Computed values

AgCoF4 (Cmmm), (010) surface, 10.9 Å film
functional: r²SCAN
remark: not the ground state
highest spin moment of any atom: 3.126 Bohr magnetons

BMn2Rh6 (Fm-3m), point defect B_i⁰, 36-atom cell
functional: r²SCAN
remark: doubtful: the result may have an error that comes from the set-up or the analysis
highest spin moment of any atom: 4.133 Bohr magnetons

HfIn2MnS6Ti (C2)
functional: r²SCAN
highest spin moment of any atom: 4.333 Bohr magnetons
formation energy referenced to the C2/m phases of In2MnHf2S6 and In2MnTi2S6: 3.977 meV atom⁻¹

dolerophanite (Cu2O5S)
functional: PBEsol+D3(BJ)
highest spin moment of any atom: 0.002 Bohr magnetons
lab value: ordered moment = 0.86 μB (monoclinic dolerophanite, for Cu, 1.5 K, neutron powder diffraction)